- Ba4PtO6 (R-3c), holes: r2SCAN+SOC peak τ-scaled power factor σS²/τ at 300 K 4.3 ×10¹⁰ W/(m K² s), peak τ-scaled power factor σS²/τ at 600 K 5.6 ×10¹⁰ W/(m K² s), peak τ-scaled power factor σS²/τ at 900 K 6.3 ×10¹⁰ W/(m K² s)
- CaRuO4 (I41/amd): DFT-r2SCAN cell volume per atom 15 A^3/atom
- AlBa$_3$P$_3$ (Cmce): HSE06+SOC electrical conductivity per relaxation time σ/τ of the undoped material at 900 K 0.0022 ×10¹⁸ per Ω m s
- AlNiTb (P-62m): DFT-r2SCAN a-axis plasma energy 2.9 eV, plasma energy along the c axis 4.8 eV
- TiSnO4 (I-4m2): DFT-r2SCAN powder d$_{eff}$ 7.68 pm/V, maximum SHG coefficient d for parallel pump and harmonic polarizations 10.5 pm/V, Miller's rule coefficient Δ 0.136 pm/V
- IrSrO$_4$ (Pbcm): DFT-r2SCAN strontium phonon band centre 133 1/cm, iridium phonon band centre 192 1/cm, oxygen phonon band centre 430 1/cm
- FeLa$_2$SbO$_7$ (Imma): r2SCAN+U and HSE06 strongest infrared line wavenumber 309 1/cm, integrated intensity of the strongest infrared absorption band 1884 km/mol, sum of infrared (IR) band intensities 10258 km/mol, highest infrared-active longitudinal optical mode frequency 691 1/cm
- InTeSe3 (P21/m): r2SCAN+SOC (remark: The undoped crystal's own electrons and holes change the coefficient by 10 μV/K or more up to 10²¹ per cm³ at 300 K, up to 10²¹ at 600 K and up to 10²¹ at 900 K, and the second set's often at heavier doping and lower temperature too. Those values hang on the overlap, and on giving electrons and holes the same relaxation time. r2SCAN can close a real gap. HSE06 gives these bands no gap) electrical conductivity per relaxation time σ/τ of the undoped material at 300 K 30 ×10¹⁸ per Ω m s, electrical conductivity per relaxation time σ/τ of the undoped material at 600 K 31 ×10¹⁸ per Ω m s, electrical conductivity per relaxation time σ/τ of the undoped material at 900 K 33 ×10¹⁸ per Ω m s
- melilite-type Be$_2$La$_2$GeO$_7$: DFT-r2SCAN theoretical band gap 4.9 eV
- beryllium aluminium silicate (P6/mcc): DFT-r2SCAN low-frequency dielectric constant 5; vs observed: static permittivity 6.75 (beryl)
- Ga$_2$SbP (P-4m2): r2SCAN+SOC (remark: The undoped crystal's own electrons and holes change the coefficient by 10 μV/K or more up to 10¹⁸ per cm³ at 600 K and up to 10¹⁹ at 900 K, and the second set's often at heavier doping and lower temperature too. Those values, of which some even have their sign reversed, hang on the gap, and on giving electrons and holes the same relaxation time. r2SCAN usually makes a gap too narrow. HSE06 gives these bands a gap of 0.68 eV) Seebeck coefficient S of the undoped material at 300 K -227 uV/K, Seebeck coefficient S of the undoped material at 600 K -149 uV/K, Seebeck coefficient S of the undoped material at 900 K -106 uV/K
- Ga$_2$GeO$_4$F$_2$ (Pnma), calculated at 600 K: DFT-r2SCAN upper cut-off frequency enclosing 50% of the integrated spectral thermal conductivity κ(ω) for 100 nm grains 78 1/cm, upper cut-off frequency enclosing 90% of the integrated spectral thermal conductivity κ(ω) for 100 nm grains 230 1/cm
- SrGe$_2$O$_5$ (P-1), calculated at 300 K: DFT-r2SCAN median mean free path of heat carriers 23 nm, median speed of heat-carrying phonons 3.3 km/s, median phonon lifetime (heat-carrying modes) 6.2 ps
- Y$_3$LaS$_6$ (P2$_1$/m): r2SCAN+SOC intrinsic thermopower at 900 K with a scattering rate proportional to the density of states -144 uV/K
- tri-α-PbO2-type zinc tantalate: DFT-r2SCAN cell volume per atom 11 A^3/atom; vs observed: volume 11.32 Å³/atom (diffraction)
- GaIn$_5$F$_8$ (I-4): DFT-r2SCAN n$_o$ 2.083, n$_c$ 2.072